* Cs₂Zn₂F₇ (Cmmm): r2SCAN formation energy -2.52 eV/atom
* Ba₂Ag₅Zn₅ (Pmmm): r2SCAN formation energy -0.17 eV/atom
* Ba₂LuUO₆ (I4/m): r2SCAN+U formation energy -3.61 eV/atom
* CoPdB (Fdd2): r2SCAN formation energy -0.10 eV/atom
* Ta2MnNi9 (P4/mmm): r2SCAN formation energy -0.27 eV/atom
* ZrZn₂Sn (P4/mmm): r2SCAN formation energy -0.35 eV/atom
* rock salt holmium bismuthide: r2SCAN+rVV10 formation energy -1.10 eV/atom [lab value: formation enthalpy = -220.6 kJ/mol (powder, 298 K, Knudsen effusion mass spectrometry)]
* KTl₂SbF₆ (P2₁/c): r2SCAN formation energy -2.31 eV/atom
* MoO(PO4) (Pnma): r2SCAN+U formation energy -2.24 eV/atom
* Li₂NiP₂S₆ (P312): r2SCAN formation energy -0.74 eV/atom
* Y₅ScRh₆ (Cmmm): r2SCAN formation energy -0.89 eV/atom
* K₃MgNi₂F₉ (P3̄m1): r2SCAN+U formation energy -2.98 eV/atom
* HfTaGe (Pnma): r2SCAN formation energy -0.64 eV/atom
* Fr₂RbLuF₆ (Fm3̄m): r2SCAN formation energy -3.54 eV/atom
* La₆SbSe₃S₂ (C2/m): r2SCAN+rVV10 formation energy -2.19 eV/atom
* Mg3Cu8In (R3m): r2SCAN formation energy -0.12 eV/atom
* AgTe₂Se (R3m): r2SCAN+rVV10 formation energy 0.04 eV/atom
* Li₄AuTl₃ (P4/mmm): r2SCAN formation energy -0.32 eV/atom
* Sc4AuGa3 (P4/mmm): r2SCAN formation energy -0.69 eV/atom
* Lu2MnO2Se2 (P-4m2): r2SCAN formation energy -2.62 eV/atom
* KNaPaBr6 (P-31c): r2SCAN+rVV10 formation energy -1.79 eV/atom
* Ac₃Cu₂MnO₉ (P3̄m1): r2SCAN+U formation energy -2.56 eV/atom
* V₇Mo₂ (C2/m): r2SCAN formation energy -0.07 eV/atom
* Ag₂Mn₂InS₆ (C2/m): r2SCAN formation energy -0.60 eV/atom